Calculated properties

PBE0@PBE gives aluminum(III) oxide [R-3] a calculated largest eigenvalue gap in the neighborhood of the Fermi level of 8.608 eV and a calculated energy of the lowest unoccupied state relative to the highest occupied state of 8.608 eV. In experiments on Al2O3 (α, R-3c), the band gap is 8.8 eV (300 K).
PBE predicts that CoNbO₄ [C2/m] (remark: doubtful: it includes the strain energy of another functional's geometry) has a formation energy per atom of -1.95 eV per atom.
LDA gives monoclinic zinc tungsten oxide(0 0 1) (10.0-Å-thick slab) an E_vac − E_VBM of 8.07 eV.
PBE gives HfZr₂CN₂ [P3m1] a unit-cell edge length a of 3.267 Å and a length of lattice vector c of 7.984 Å.
PBE gives the (11-20) surface of InGaSb2 [P3m1] (8.9 Å film) (remark: doubtful: it includes the strain energy of another functional's geometry) a surface energy per unit area of 0.29 J m-2.
PBE gives a neutral Ti vacancy in TiTaC2 [R-3m] (28-atom cell) an average DOS within approximately ±0.4 eV of the Fermi level of 0.241 states/eV per atom.
HSE06@PBE gives 2H-gallium monoarsenide a calculated energy gap of 1.12 eV. In experiments on GaAs (zincblende, F-43m), the band gap is 1.42 eV (297 K, earlier measurement quoted from literature).
HSE06@PBE predicts that a sheet of Ga₂SeS [P3m1] (3L) (remark: doubtful) has an electron affinity of 4.21 eV.
PBE gives a neutral interstitial H atom (Hᵢ) in Mg₂GaAl₃O₈ [C2/m] (28 atoms per supercell, pure elements as reference) a formation energy of 3.16 eV.
HSE06 gives InGaAs₂(11-20) [P3m1] (10.3-Å-thick slab) an E_vac − E_VBM of 5.37 eV.
r2SCAN gives NbAs2 [I4/mmm] an average DOS within approximately ±0.4 eV of the Fermi level of 0.410 states/eV per atom.
PBE+D3(BJ) gives a sheet of copper tungsten sulfide [P-42m] (2L) an avg. NN distance r_NN of 2.260 Å, a thickness between the outermost atoms of 7.708 Å and a mean interlayer distance of 5.096 Å.
r²SCAN+D3(BJ) predicts that a neutral Be self-interstitial (Beᵢ) in alpha-beryllium dichloride (30-site supercell) has a calculated largest eigenvalue gap in the neighborhood of the Fermi level of 4.466 eV and a calculated energy of the lowest unoccupied state relative to the highest occupied state of 4.466 eV.
HSE06@PBE predicts that CaZn₂As₂(11-20) [P-3m1] (8.4-Å-thick slab) has an E_vac − E_VBM of 4.56 eV.
HSE06+D3(BJ) gives In₂GaAsSb₂(0 1 0) [Imm2] (6.6-Å-thick slab) an E_vac − E_VBM of 4.97 eV.
PBE+D3(BJ) predicts that a sheet of WMoS₄ [Pm] (1 layer thick) has an avg. NN distance r_NN of 2.405 Å, a thickness between the outermost atoms of 3.143 Å, a unit-cell edge length a of 3.156 Å and a b-axis length of 5.468 Å.
revPBE predicts that the (10-10) surface of Re2N [P63/mmc] (7.4 Å film) has a vacuum work function of 4.98 eV.
PBE predicts that Li₄SSe [R-3m] has a unit-cell edge length a of 4.141 Å and a length of lattice vector c of 20.27 Å.
PBEsol predicts that TiNbO₄(1 0 0) [I-4m2] (7.8-Å-thick slab) has a surface energy per unit area of 0.67 J m-2.
PBE gives MnZnOTe(11-20) [P3m1] (5.9-Å-thick slab) an E_vac − E_VBM of 4.81 eV.
PBE gives silver tin diselenide(11-20) [R-3m] (4.1-Å-thick slab) a vacuum work function of 5.06 eV.
HSE06@PBE predicts that SrCaF₄(11-20) [R-3m] (5.9-Å-thick slab) has an electron affinity of 0.85 eV.
revPBE predicts that a neutral missing Cu atom (v_Cu) in IrCu₄Al₅ [P4/m] (30-site supercell) has an average DOS within approximately ±0.4 eV of the Fermi level of 0.247 states/eV per atom.
PBEsol predicts that Ga at the Al position (Ga_Al) in CoAl₃ [Pm-3m] (1 out of 24) has a unit-cell edge length a of 3.762 Å, an average bond length at the dopant site (12 nearest neighbors) of 2.664 Å and a ΔV/V (per-atom volumes) of -0.048 %.